crystal; symmetry; theory; volume per atom [A^3/atom]; observed
Ni₆BSi₂; P6̄2m; PBEsol; 10.0; volume 10.38 Å³/atom (diffraction)